First-principles data

[PBEsol] B2CTe, sheet, two layers, turned 180°, B over Te (remark: doubtful): work function = 2.87 eV
[SevenNet-0 (machine-learned potential)] ordered InSb0.5As0.5 [No. 156], (3+3) SL: volume = 33.0 Å³/atom
[r2SCAN] diamond cubic Si [Fd-3m]: volume = 20.1 Å³/atom [experiment: volume = 20.02 Å³/atom (diffraction)]
[LAK] InNb3 [Pm-3n] (remark: doubtful: it includes the strain energy of another functional's geometry): formation energy = 0.02 eV/atom
[PBE] CdSSeZn [No. 25], (3+3) SL: electron effective mass = 0.10 m_e
[LDA] CoCuGe2Mn2 [No. 187]: density of states within about 0.4 eV of the Fermi level = 0.725 states/eV per atom, spin polarisation near the Fermi level = -18.28 %, largest spin moment on one atom = 3.170 μB
[PBE+D3(BJ)] AlInO3, 2D form, bilayer, 180° twist, O on top of Al (remark: doubtful): ionization potential = 7.90 eV
[PBE+D3(BJ)] ordered MoS1.5Se0.5 [No. 156]: volume = 17.8 Å³/atom